Simulation summary

According to r²SCAN+D3(BJ), a 2D slab of ordered WS1.5Te0.5 [#26] (2-layer stack) (remark: doubtful) has an ionisation energy of 4.0 eV. At the r²SCAN level, Zn_{Al} (next to 9 Al and 3 Nb) in NbMoAl10 [#148] (x_Zn = 10%) shows a lattice constant a of 4.964 Å, a c-axis length of 26.19 Å, an average distance from the impurity site to the 12 nearest atoms of 2.798 Å and a ΔV/V (per-atom volumes) of -0.063 %. According to PBE0, neutral V_{As} (site 1 of 2) in ordered GaP0.4As0.6 [#8] (calculated in a cell of 30 atoms) has a computed maximum gap around the Fermi energy of 0.893 eV and a computed energy gap between occupied and unoccupied states of 0.000 eV. When undoped GaP0.4As0.6 (alloy, F-43m) is measured, the band gap is 1.91 eV (300 K). According to GGA-PBE, Te_{As} (site 2 of 5) in Ga4Al2As5Sb [#156] (1 of 15 replaced) has a lattice constant a of 4.144 Å, a c-axis length of 20.44 Å, an average distance from the impurity site to the 4 nearest atoms of 2.758 Å and a ΔV/V (per-atom volumes) of 2.079 %. According to GGA-PBE, the (10-10) face of molybdenum monocarbide [#194] (t_film = 10.0 Å) has a specific surface energy of 2.2 J m⁻². According to r²SCAN+D4, a neutral Mg-on-Al antisite in MgAl2SiO6 [P-3m1] (40-atom cell) has a net spin magnetic moment per cell of 0.975 Bohr magnetons and a largest on-site spin moment of 0.343 Bohr magnetons. At the r²SCAN level, a (110) film of In (about 13 Å thick, with W for the outermost In) shows an average DOS within approximately ±0.2 eV of the Fermi level of 1.002 states/eV per atom. At the GGA-PBEsol level, the (11-20) face of MoRu [#187] (t_film = 8.2 Å) shows a specific surface energy of 3.0 J m⁻². According to PBE+D3(BJ), Sb_{Ti} in TiSnSe4 [#164] (1 of 4 replaced) has an average DOS within approximately ±0.4 eV of the Fermi level of 0.239 states/eV per atom. According to WC, a neutral Se vacancy (next to 3 Fe and 3 Mn) in Mn2FeSSe2 [P3m1] (24-atom cell) has an average DOS within approximately ±0.4 eV of the Fermi level of 0.729 states/eV per atom, a near-EF spin polarization of -14.58 %, a net spin magnetic moment per cell of 40.19 Bohr magnetons and a largest on-site spin moment of 4.147 Bohr magnetons. At the PBE+D3(BJ) level, N substituting for O (site 1 of 3) in ZnSe2O5 [Pbcn] (1 in 20) shows a net spin magnetic moment per cell of 1 Bohr magnetons and a largest on-site spin moment of 0.338 Bohr magnetons. At the PBE+D3(BJ) level, WMoS4 [P-6m2] shows an arithmetic mean of the Voigt and Reuss shear moduli of 47.64 GPa, a modulus of elasticity (Hill average) of 114.6 GPa, a C11 of 243.0 GPa, a C12 of 54.39 GPa, a C13 of 10.92 GPa and a C33 of 66.29 GPa.